Simulation summary

According to GLLB-SC, beta-quartz SiO2 (uniaxial strain ε = -0.8% along [0001]) has a calculated smallest valence-to-conduction band gap at the same k-point of 10.02 eV. In the lab, unstrained SiO2 (P42/mnm) shows an optical gap of 8.75 eV (single crystal, 290 K, optical absorption threshold). At the optB86b-vdW level, CrPt5 [P4/mmm, No. 123] shows a DOS within ~0.2 eV of EF of 1.247 states/eV per atom, a spin polarisation in the vicinity of the Fermi level of 4.39 % and a largest on-site spin moment of 0.428 μB. According to DFT (r2SCAN), Cr2Ru3Al [P4/mmm] has a magnetic moment of 0.56 μB per atom. At the DFT (PBEsol) level, TaPt5 [P4/mmm] shows a ΔEf of -0.29 eV/atom. At the DFT (PBEsol) level, Ag2MnI6 [Fm-3m, No. 225] shows a magnetic moment of 0.35 μB per atom. According to HISS, Mn6Te5S [R3, No. 146] (uniaxial strain ε = +1.6% along [11-20]) has a magnetic moment of 0.00 μB per atom. According to PBEsol+D3(BJ), LaZn4Ga2 [Cmmm, No. 65] (pressure: 20 GPa) has a calculated VBM–CBM gap of 0.00 eV. At the PBEsol+DMFT level, MgV4Co5 [P4/mmm, No. 123] shows a long-time d-shell moment in the paramagnet (maximum over sites) of 0.805 μB, a largest unscreened (instantaneous) d-shell local moment of 1.949 μB and a quasiparticle mass renormalisation of 2.009. According to SevenNet-0 (machine-learned potential), ZrW2 [P63/mmc] has an elastic stiffness coefficient c44 of 37.15 GPa, an isotropic Poisson ratio (VRH) of 0.406, a longitudinal wave velocity of the polycrystalline aggregate of 4.468 km/s, a polycrystalline transverse sound velocity of 1.773 km/s and a Debye temperature (elastic) of 224.7 K. According to SevenNet-l3i5 (machine-learned potential), Pb4MgSeTe4 [I4/mmm, No. 139] has a compression modulus of 34 GPa. At the TM level, Hf2Mn3Ga [R-3m, No. 166] (pressure: 5 GPa) shows a volume per atom of 13.9 Å³ per atom. According to r2SCAN+rVV10, MnN2Se2 [P-3m1, No. 164] has a density ρ of 3.735 g/cm3, an average nearest-neighbor distance ⟨dNN⟩ of 1.929 angstrom, a lattice parameter along the a axis of 3.532 angstrom, a length of lattice vector c of 9.914 angstrom and an average nearest-neighbor distance at the 3-coordinate Se site of 2.476 angstrom. At the PET-MAD-S 1.6 (machine-learned potential) level, NaAuSe [P63/mmc, No. 194] (remark: without LO-TO splitting) shows a highest phonon wavenumber at q = 0 (without LO–TO splitting) of 162 cm⁻¹. According to r2SCAN+rVV10, MoZrVS6 [P3m1, No. 156] has a magnetic moment of 0.12 μB per atom. At the DFT (PBEsol) level, SeO3 [R-3c, No. 167] shows a polycrystalline shear modulus in the Voigt-Reuss-Hill approximation of 124.0 GPa, a Young's modulus (Voigt–Reuss–Hill average) of 279.0 GPa, an elastic stiffness coefficient c11 of 245.1 GPa, an elastic stiffness coefficient c12 of -0.29 GPa, an elastic stiffness coefficient c13 of 89.18 GPa and an elastic stiffness coefficient c33 of 320.7 GPa. At the DFT (PBEsol) level, Ta3Ir4Ti [P4/mmm, No. 123] shows a DOS within ~0.2 eV of EF of 0.729 states/eV per atom.